DFT results

compound; symmetry; system; theory; calculated VBM–CBM gap [eV]; lab value
monoclinic ordered InSe₀.₅S₀.₅; Pm, monoclinic; atomically thin sheet, 1L nanosheet; HSE06; 2.59; -
monoclinic Ta₂NbC₃; C2/m, monoclinic; -; PBE; 0.00; -
hexagonal HfNiAl; P-62m, hexagonal; -; PBEsol; 0.00; -
TiTaSi4; F222; (110) surface, 6.2 Å film; PBE; 0.00; -
trigonal In₆As₃SbP₂; P31m, trigonal; -; PBEsol0; 1.37; -
cubic LuIn₃; Pm-3m, cubic; -; PBEsol; 0.00; band gap 0 eV (AuCu3 type, a metal, no gap)
MgAl2; Cmmm; (010) surface, 6.3 Å film; PBE; 0.00; -
Heusler Co₂FeSi (1 1 0) surface; -; film thickness 3.9 Å; r2SCAN; 0.00; -
monoclinic Ga₃Al₂P₄As; Cm, monoclinic; -; HSE06@PBE; 2.13; -
rhombohedral BiP (11-20) surface; R3m, rhombohedral; film thickness 6.1 Å; PBE; 0.28; -
GeSi2N4; P21/m; (010) surface, 5.9 Å film; revPBE+D3; 1.62; -
rhombohedral In₂CS (11-20) surface; R3m, rhombohedral; film thickness 7.7 Å; HSE06; 1.17; -
chalcopyrite MgSiAs₂; -; -; PBEsol; 1.06; band gap 1.83 eV
trigonal ordered InP₀.₅As₀.₅ (11-20) surface; P3m1, trigonal; film thickness 6.3 Å; PBE; 1.15; -
monoclinic Ga₄Al₂PN₅; C2, monoclinic; -; PBEsol; 0.95; -
HfZr7C8; C2/m; -; PBE; 0.00; -